Computed values

scheelite-type lead(II) molybdate (001), 6.0 Å thick layer
functional: DFT-PBE
ionisation energy: 6.9 eV

Hf₄ZrTi₃S₁₆ (hafnium zirconium titanium sulfide) in P3̄m1
functional: B3LYP
calculated bandgap: 1.4 eV

ordered Mg₀.₂Zn₀.₈O in Cm, neutral vacant zinc site (site 3 of 4), 30 atoms per supercell
functional: DFT-r2SCAN
total spin moment ms of the cell: 2 Bohr magnetons
largest on-site spin moment: 0.269 Bohr magnetons

LiMgVO₄ (lithium magnesium vanadium oxide) in Cmcm
functional: PBEsol0
calculated largest eigenvalue gap in the neighborhood of the Fermi level: 5.695 eV
calculated electronic gap between occupied and empty levels: 5.695 eV
measured: band gap 3.43 eV (powder, UV-Vis diffuse reflectance)

demicheleite-(I) (bismuth sulfide iodide) in Pnma
functional: DFT-PBEsol
mean atomic volume: 30 A^3/atom
measured: volume 29.62 Å³/atom (diffraction)

manganese(II) telluride (MnTe) in P3̄m1, neutral interstitial tellurium, 36 atoms per supercell
functional: HSE03
total spin moment ms of the cell: 0.652 Bohr magnetons
largest on-site spin moment: 4.330 Bohr magnetons

C54 titanium digermanide (100), 3.7 Å thick layer
functional: DFT-r2SCAN
E_vac − EF: 4.1 eV

ordered Ta₀.₅Nb₀.₅N (010) in Pmc2₁, 11.5 Å thick layer
functional: DFT-PBE
mean nearest-neighbour distance: 2.027 Å
film thickness measured between the outermost atomic centers: 9.906 Å
shortest interatomic contact: 1.968 Å

intermetallic Ti₅RuAl₁₀ in P4mm, hafnium atom occupying a titanium lattice site (site 3 of 5), Hf doping level: 20%
functional: LAK
electronic DOS in a window of about ±0.4 eV centered on the Fermi energy: 0.453 states/eV per atom

intermetallic Co₆Pd (100) in C2/m, 3.9 Å thick layer
functional: MEAM (force field)
surface energy per unit area: 2.2 J/m2

intermetallic Nb₂W (001) in Fmmm, 6.9 Å thick layer
functional: DFT-PBEsol
mean nearest-neighbour distance: 2.733 Å
film thickness measured between the outermost atomic centers: 4.425 Å
shortest interatomic contact: 2.733 Å

WRu in P-6m2
functional: DFT-r2SCAN
electronic DOS in a window of about ±0.4 eV centered on the Fermi energy: 0.813 states/eV per atom